First-principles data

PBE0 run on SrCO3 in R-3c, on the lattice of CaCO3 finished: computed band gap = 7.9 eV
r²SCAN run on Ta-V-Re compound TaVRe2 in P2/m finished: computed band gap = 0.0 eV
LDA run on 8H-ZnS in P63mc, 4 GPa finished: computed band gap = 2.6 eV [experiment: ZnS (8H, P63mc) at ambient pressure: band gap 3.83 eV]
GGA-PBEsol run on lanthanum bismuth iron oxide LaBiFe2O6 in R32, biaxially strained by -1.6% in the (0001) plane finished: computed band gap = 0.0 eV [experiment: unstrained LaBiFe2O6 (orthorhombic perovskite, Pnma): band gap 2.17 eV (ceramic, UV-Vis-NIR diffuse reflectance)]
HSE06@PBE run on potassium tantalum niobium oxide K2TaNbO6 in P4mm finished: computed band gap = 3.5 eV [experiment: KTa0.5Nb0.5O3 (alloy): band gap 3.6 eV]
GGA-PBE run on In2B3As5 in Fmm2, at 0.5 GPa finished: computed band gap = 0.0 eV
HSE06 run on Si6GeSn5 in P3m1, biaxially strained by -2% in the (0001) plane finished: computed band gap = 0.2 eV
HSE06 run on α-quartz SiO2 finished: computed band gap = 7.7 eV [experiment: band gap 9.0 eV (quartz, approximate)]
rev-vdW-DF2 run on perovskite SrMoO3 in Pm-3m, 2 GPa finished: computed band gap = 0.0 eV
r2SCAN+D3(BJ) run on Sn4S3Se5 in Cm, Cm ordering, 33% unlike pairs finished: computed band gap = 0.9 eV
HSE06@PBE run on B3NP2 in P3m1 finished: computed band gap = 1.3 eV
PBE+D3 run on anatase-type SnO2, uniaxially strained by +2% along [001] finished: computed band gap = 1.4 eV [experiment: unstrained SnO2 (P42/mnm): band gap 3.3 eV (powder, diffuse-reflectance absorption edge)]
WC run on hafnium zirconium oxide Hf3ZrO8 in P-4m2 finished: computed band gap = 4.3 eV
HSE06@PBE run on thallium chloride TlCl in Fm-3m, [110], [001] shear strain component = +2.25% finished: computed band gap = 3.2 eV [experiment: unstrained TlCl (CsCl structure, Pm-3m): band gap 3.25 eV (4.2 K, indirect, X6+ to R6-)]
GGA-PBEsol run on Zr2TaNbN4 in Pmm2, +2% biaxial strain in the (001) plane finished: computed band gap = 0.0 eV
GGA-PBE run on titanium zirconium oxide TiZr3O8 in Pmm2, in the HfZr3O8 lattice finished: computed band gap = 2.5 eV